MgCo4Ge6 in I-42m
functional: PBE
formation energy: -0.25 eV/atom

LiNaC2 in #44, (010) biaxial strain, ε = +2%
functional: PBE
remark: doubtful
hole mass (harmonic mean over directions): 2.060 m_e

TaHfSe2Te2 in #8
functional: PBE+D3(BJ)
formation energy: -0.76 eV/atom

Al5In3N8 in #8
functional: PBEsol
electron effective mass: 0.21 m_e

AlSb, lattice parameters set to GaSb values
functional: PBEsol
mean distance to the nearest neighbour: 2.646 Å
mean distance from the Al site to its 4 nearest neighbours: 2.646 Å

WMoS2Se2 in Pm, -1.5% biaxial strain in the (001) plane
functional: r2SCAN
calculated smallest direct gap: 1.551 eV
lab value: WMoS2Se2 (alloy, P63/mmc): optical gap = 1.74 eV (nanostructure, UV-Vis absorbance)

TaMoSe4 in P-6m2, -0.8% uniaxial strain along [11-20]
functional: rev-vdW-DF2
density of states within about 0.2 eV of the Fermi level: 0.436 states/eV per atom

ZrHfGe2O8 in #3
functional: LDA
electron effective mass: 0.49 m_e